Simulation summary

Compound  Symmetry  System  Functional  Remark  Result  expt.
CuInAsCl  R3m, No. 160  -  r2SCAN+rVV10  doubtful  mean Fermi velocity 5.113 10⁵ m/s  -
Mn<sub>2</sub>HgPb  P4/mmm, No. 123  -  DFT (PBEsol)  not the ground state  density of states within about 0.2 eV of the Fermi level 0.967 states/eV per atom; mean Fermi velocity 3.224 10⁵ m/s; spin polarisation near the Fermi level -59.24 %; largest spin moment on one atom 3.776 μB  -
Au4Ag5Sn3  P3m1  -  MACE-MPA-0 (machine-learned potential)  without LO-TO splitting  highest zone-center phonon frequency 128 cm-1  -
tetragonal SrZrO3  I4/mcm  -  DFT (PBEsol)  -  volume 13.7 Å³/atom  SrZrO3 (Pnma): volume = 13.79 Å³/atom (diffraction)
ordered Al<sub>0.25</sub>Ga<sub>0.75</sub>Sb  P3m1, No. 156  P = 4 GPa  DFT (PBE)  -  lattice constant a 4.278 Å; lattice constant c 14.09 Å; density 5.377 g/cm³; mean distance to the nearest neighbour 2.625 Å; shortest distance from Ga to its first shell of neighbours 2.623 Å; longest distance from Ga to its first shell of neighbours 2.633 Å  -
ordered ZnSe<sub>0.5</sub>Te<sub>0.5</sub>  P-4m2, No. 115  -  DFT (PBE)  -  theoretical smallest direct gap 0.859 eV  ZnSe0.5Te0.5 (alloy, F-43m): band gap = 2.12 eV
MoSTe  P-3m1, No. 164  under biaxial strain of +3% in the (0001) plane  PBE+D3(BJ)  -  lattice constant a 3.418 Å; lattice constant c 12.75 Å; density 6.579 g/cm³; mean distance to the nearest neighbour 2.535 Å; shortest distance from S to its first shell of neighbours 2.443 Å; longest distance from S to its first shell of neighbours 2.443 Å  -
W3Hf4MoSi8  Pm  -  r2SCAN meta-GGA  doubtful: it relaxed to a cell whose proportions differ from the given one's by over 8%  formation energy -0.37 eV/atom  -
MoVS<sub>4</sub>  -  freestanding sheet, uniaxially strained in-plane by +2%, normal to a shortest lattice vector, remaining dimensions unchanged  vdW-DF  -  density of states within about 0.2 eV of the Fermi level 0.561 states/eV per atom; energy relative to the unstrained cell 3.881 meV/atom; uniaxial stress, positive in tension 1.960 N/m  -
zirconium(IV) telluride  Pa-3, No. 205  -  DFT-LDA  -  bulk modulus 75 GPa  -
MgHg<sub>5</sub>S<sub>3</sub>Se<sub>3</sub>  P3m1, No. 156  -  DFT (PBE)  -  density 6.684 g/cm³; mean distance to the nearest neighbour 2.605 Å; lattice constant a 4.303 Å; lattice constant c 21.08 Å; mean distance from the Hg site to its 4 nearest neighbours 2.657 Å  -
beta-quartz germanium(IV) oxide  P6<sub>2</sub>22, No. 180  -  DFT (PBEsol)  -  density 3.526 g/cm³; lattice constant a 5.381 Å  GeO2 (α): density = 6.239 g/cm³
zinc-blende BeSe  F-43m  +1.5% shear strain between [110] and [001]  DFT (PBE)  -  energy relative to the unstrained cell 0.802 meV/atom; shear stress 0.997 GPa  -
GeSi<sub>2</sub>N<sub>4</sub>  Pm, No. 6  under biaxial strain of +2.4% in the (001) plane  GFN1-xTB (tight binding)  -  mean electron effective mass 0.81 m_e  -
ScSi2TaO8  I-4m2  -  SevenNet-l3i5 (machine-learned potential)  -  lowest optical phonon at the zone centre (negative if imaginary) 137.3 cm⁻¹  -
CN$_2$Ti$_2$W  P3m1  -  DFT (PBE)  doubtful: it includes the strain energy of another functional's geometry  formation energy -1.01 eV/atom  -
Mg<sub>3</sub>Cu<sub>3</sub>P<sub>4</sub>  P-43m, No. 215  -  DFT (PBE)  -  density of states within about 0.2 eV of the Fermi level 0.539 states/eV per atom  -
YScInN3  P3m1  -  HSE06 hybrid DFT  -  theoretical band gap 2.26 eV  -
zincblende zinc monoselenide  -  under biaxial strain of +2% in the (001) plane  Stillinger-Weber (force field)  -  energy relative to the unstrained cell 5.377 meV/atom; mean in-plane stress, positive in tension 1.927 GPa  -
ZrNbN2  P-6m2  -0.5% biaxial strain in the (0001) plane  MACE-MPA-0 (machine-learned potential)  -  lowest optical phonon at the zone centre (negative if imaginary) 172.8 cm⁻¹  -
tantalum monophosphide  P-6m2, No. 187  -  r2SCAN meta-GGA  -  density of states within about 0.2 eV of the Fermi level 0.141 states/eV per atom  -
Al3In  Pm-3m  -0.75% biaxial strain in the (111) plane  DFT (PBE)  -  lowest optical phonon at the zone centre (negative if imaginary) 78.67 cm⁻¹  -
Mg6HgS7  R-3m  -  DFT (PBE)  -  volume 18.4 Å³/atom  -
KCa<sub>4</sub>AsO<sub>3</sub>  P-6m2, No. 187  -  HSE06@PBE  -  theoretical smallest direct gap 2.283 eV  -
NiAuIn  P6<sub>3</sub>/mmc, No. 194  -  DFT (PBEsol)  -  volume 16.4 Å³/atom  -
Ce<sub>3</sub>Ga  Pm-3m, No. 221  -  MACE-MPA-0 (machine-learned potential)  without LO-TO splitting  highest zone-center phonon frequency 104 cm-1  -
willemite-II trisilicon tetranitride  I-43d, No. 220  -  MACE-MPA-0 (machine-learned potential)  -  lowest optical phonon at the zone centre (negative if imaginary) 274.6 cm⁻¹  -
silicon(IV) oxide  Cmcm, No. 63  -  Tersoff (force field)  -  volume 19.7 Å³/atom  SiO2 (P3221): volume = 12.58 Å³/atom (298 K, diffraction)
rorisite (CaFCl)  P4/nmm  -  DFT (PBE)  -  bulk modulus 46 GPa  -
ordered Sn<sub>0.5</sub>Ge<sub>0.5</sub>TiO<sub>4</sub>  P3, No. 143  P = 6 GPa  r2SCAN meta-GGA  -  hole mass (harmonic mean over directions) 2.869 m_e  -
K<sub>3</sub>NbO<sub>8</sub>  I-42m, No. 121  -  DFT (PBE)  -  formation energy -1.44 eV/atom  -
silicon(IV) sulfide  P6<sub>3</sub>/mmc, No. 194  -  PBE+D3  -  volume 18.2 Å³/atom  SiS2 (I-42d): volume = 21.34 Å³/atom (diffraction)